Cu3Au-type Au₃Li; HSE; volume: 16 Å³ per atom [experimental value: volume 15.68 Å³/atom (diffraction)]
CsSnFBr₂ (P2₁/m); r²SCAN; volume: 32 Å³ per atom